r²SCAN+rVV10 run on GdAlO₃ perovskite finished: calculated minimum direct band gap = 4.89 eV [measured: optical gap = 7.08 eV (host exciton energy)]